Cs24Pr7CrO24 (space group Cm)
functional: GGA-PBEsol
remark: 4f moments left out
largest atomic moment: 1.32 μB
magnetisation: 0.00 T
lead of parallel spins over the best other order: -4 meV per magnetic atom

Fe14CoGe (space group Cmmm)
functional: r²SCAN
density: 8.04 g/cm³
energy above competing phases: 14 meV/atom
cohesive energy: 4.67 eV/atom
states at Fermi level: 0.49 per eV per atom

ZnNiO2 (space group R-3m, no. 166)
functional: r²SCAN+U
density: 6.86 g/cm³
energy above competing phases: 61 meV/atom

monoclinic iron germanide
functional: r²SCAN
largest atomic moment: 2.55 μB
magnetisation: 0.93 T
size of the spin polarisation at Fermi level: 23 %
lead of parallel spins over the best other order: 29 meV per magnetic atom
experiment: ordered moment = 1.85 μB (monoclinic (CoGe type), for Fe, 20 K, 4i site); FeGe (cubic B20, P213): saturation moment per atom = 0.5 μB

Cu2Al2TeS3 (space group C2, no. 5), point defect N_{i}
functional: r²SCAN, against HSE06's band edges
defect's donor level, below the conduction-band bottom: 2.24 eV
defect's acceptor level, above the valence-band top: 1.30 eV

Ti2CF2 MXene
functional: r²SCAN
volume: 11.5 Å³ per atom

Sr15BeIn16O40 (space group P1)
functional: r²SCANh
net magnetic moment: 0.00 μB per atom

Ga4GeSb2Se (space group I-42m, no. 121), point defect Ni_{i}
functional: r²SCAN, against HSE06's band edges
defect's donor level, below the conduction-band bottom: 0.42 eV
defect's deepest level, from the nearer band edge: 0.24 eV